{"formula": "Zr8C2N3", "sg": "C2/m", "xc": "r2SCAN", "formation energy [eV per atom]": -1.21}
{"formula": "perfluoropentacene", "sg": "C2/m", "xc": "r²SCAN+rVV10", "formation energy [eV per atom]": -0.58}
{"formula": "Zr7MoP16O56", "sg": "P-1", "xc": "PBE0", "atomic volume [Å³/atom]": 14.9}
{"formula": "barium tin sulfide (Ba2Sn3S8)", "sg": "Pc", "xc": "HSE06", "net magnetization [Bohr magnetons per atom]": 0.00}
{"formula": "rhombohedral thulium carbodiimide", "xc": "r²SCAN+rVV10", "remark": "4f levels left out", "calculated band gap [eV]": 4.54}
{"formula": "La2Au17", "sg": "R-3m", "case": "(21-31) surface", "xc": "r2SCAN", "γ_surf [J/m^2]": 0.86}
{"formula": "Hf2CN", "sg": "R-3m", "xc": "r²SCAN+rVV10", "degree of elongation of the equilibrium particle shape": 1, "flatness of the Wulff construction": 1.006, "largest {hkl} Wulff area fraction [%]": 98, "average surface energy of the equilibrium crystal shape [J/m^2]": 2.05, "E_form (5 nm NP) [eV per atom]": -1.395, "Wulff shape sphericity Ψ": 0.81}
{"formula": "inverse perovskite InTi3N", "case": "(100) slab", "xc": "r2SCAN", "chlorine adsorption energy calculated with the r²SCAN functional [eV]": -2.753}
{"formula": "copper niobium oxide (CuNb3O8)", "sg": "P21/c", "xc": "r²SCANh", "atomic volume [Å³/atom]": 11.6, "lab value": "volume 11.67 Å³/atom (diffraction)"}
{"formula": "tantalum germanide (Ta5Ge3)", "sg": "I4/mcm", "xc": "PBEsol", "net magnetization [Bohr magnetons per atom]": 0.00}
{"formula": "SnCdCu2Te3Se", "sg": "Cm", "xc": "HSE06", "calculated band gap [eV]": 0.65}
{"formula": "barium ruthenium oxide (Ba3Ru2O9)", "sg": "R-3m", "xc": "r2SCAN", "formation energy [eV per atom]": -2.02}
{"formula": "strontium bismuth selenide (SrBi2Se4)", "sg": "R-3m", "xc": "HSE06+D3", "atomic volume [Å³/atom]": 27.9}
{"formula": "intermetallic Hf3Sn", "sg": "P42/n", "xc": "r²SCAN+rVV10", "atomic volume [Å³/atom]": 22.3}
{"formula": "calcium thorium manganese germanide (CaThMn4Ge4)", "sg": "Cmmm", "xc": "r2SCAN", "lowest E_f (antisite pair) [eV]": -0.24}
{"formula": "hafnium nitride (Hf4N5)", "sg": "C2/m", "case": "(001) slab", "xc": "r2SCAN", "γ_surf [J/m^2]": 1.61}